First-principles data

With vdW-DF-cx, we obtain for ordered Hf₀.₂Ti₀.₈N (I4/m) (uniaxially strained by +3% along [001]) a N(E) within ~0.2 eV of EF of 0.426 states/eV per atom.

Calculations on Li4GeCO6 (C2) (at 16 GPa) with r²SCAN yield a longest O–X distance (X = first-shell neighbor) of 1.866 Å and a ΔV/V0 of -15.40 %.

Calculations on MgZn₂O₃ (P6₃mc) with PBE0@PBE yield a theoretical E_gap of 3.94 eV. When MgZn2O3 (alloy, P63mc) is measured, the band gap is 3.99 eV (film, optical transmission).

Calculations on K₂AuAs (Cmcm) (+2% biaxial strain parallel to (001)) with HSE06@PBE yield a theoretical min. direct gap of 1.631 eV.

With GGA-PBE, we obtain for LaBa₂NbO₆ (Amm2) a formation enthalpy of -2.95 eV/atom.

Calculations on RbNbN₂ (R3̄m) with PET-OMat-S (machine-learned potential) yield an atomic volume of 15.0 Å³/atom.

With GGA-PBEsol, we obtain for In₂Al₃BN₆ (Cm) a mass density of 5.071 g/cm3, an average nearest-neighbour interatomic distance of 1.823 Å, a lattice parameter a of 11.81 Å, a lattice constant b of 3.139 Å, a lattice parameter c of 7.373 Å and a lattice parameter β (conventional cell) of 103.7 deg.

Calculations on ordered Cs₀.₅Na₀.₅PbF₃ (R3) with GGA-PBE yield an elastic Debye temperature θD of 170.2 K.

Calculations on MgSe2 (I4/mmm) with DFT-LDA (remark: without LO-TO splitting) yield a highest optical phonon frequency at Γ of 181 cm^-1.

With GGA-PBE, we obtain for ordered InSb₀.₅P₀.₅ (P4̄m2) an atomic volume of 31.2 Å³/atom.

Calculations on In₄P₂AsN (R3m) with GFN1-xTB (tight binding) (remark: without LO-TO splitting) yield a highest optical phonon frequency at Γ of 403 cm^-1.

Calculations on L12 Ag₃In (uniaxially strained by +3% along [001]) with r²SCAN (remark: doubtful: the k-mesh, or the interpolation on it, may be too coarse) yield a strain energy Es of -1.628 meV per atom and a uniaxial tensile stress (negative in compression) of 0.013 GPa.